Computed values

We ran r2SCAN+rVV10 on a neutral H interstitial (H_i) in elemental phosphorus (Amm2, no. 38) (cell size N_atoms = 24) and found that its computed largest gap near EF is 0.741 eV and its computed ε(lowest unoccupied) − ε(highest occupied) is 0.000 eV. As measured, undoped P (orthorhombic black phosphorus (A17), Cmce) has a band gap of 0.28 eV (optical spectroscopy).

When Si substituting for Al in AgAl4 (C2/m) (1 in 24) is calculated with DFT-PBEsol, the electronic density of states near the Fermi level (within about 0.4 eV) is 0.367 states/eV per atom.

We ran PET-OMat-S (machine-learned potential) on B5PAs2Sb2 (Imm2, no. 44) (remark: without LO-TO splitting) and found that its ω_max(Γ) is 687 cm^-1.

We ran DFT (r2SCAN) on As substituting for Si (site 1 of 2) in keatite (SiO2) (P43212) (1 in 12) and found that its substitutional energy is 6.86 eV.